DFT results

crystal  symmetry  system  method  remark  atomic volume [Å3/atom]  lab value
TaZnAl2  I-4m2  -  HSE12s  -  15.7  -
ordered In0.25Ga0.75Se  R3m  -  r²SCAN+D3(BJ)  -  25.8  -
C12H12S4  P21/c  at 0.5 GPa  PET-MAD-S 1.6+D3(BJ) (machine-learned potential)  -  9.7  C12H12S4 (P21/c) at ambient pressure: volume = 10.66 Å³/atom (296 K, diffraction)
Ba4AgAuO6  Cmcm  external pressure of 5 GPa  r2SCAN  -  17.3  Ba4AgAuO6 (Cmcm) at ambient pressure: volume = 18.22 Å³/atom (diffraction)
Ta5Cr2  R-3m  -  PBEsol  -  15.8  -
Co2Pt2Ni3  C2/m  -  HSE06  doubtful: it relaxed to a cell whose proportions differ from the given one's by over 8%  13.0  -
UO2Br  Cmcm  ε_[100] = +0.8%, uniaxial  rVV10  -  21.3  unstrained UO2Br (Cmcm): volume = 20.63 Å³/atom (diffraction)
FeNi5  Cmmm  ε_[001] = +4.5%, uniaxial  PBEsol  -  10.7  -
C18H10Cl2  P-1  external pressure of 2 GPa  HSE06+D3  -  9.5  C18H10Cl2 (P-1) at ambient pressure: volume = 10.80 Å³/atom (293 K, diffraction)
Au3Cu7  C2/m  ε_[100] = +2.4%, uniaxial  MACE-MPA-0 (machine-learned potential)  -  14.0  -
SrPtSn  P213  -  AM05  -  27.9  SrPtSn (Pnma): volume = 23.97 Å³/atom (diffraction)
Zr4V2Ge5  Ibam  -  PBEsol  -  16.8  -